{"formula": "TiAu₂", "sg": "I4/mmm, tetragonal", "xc": "LDA", "formation energy [eV atom⁻¹]": -0.5}
{"formula": "InGaO₃ II", "xc": "PBEsol", "atomic volume [Å^3/atom]": 12, "experiment": "volume = 11.42 Å³/atom (diffraction)"}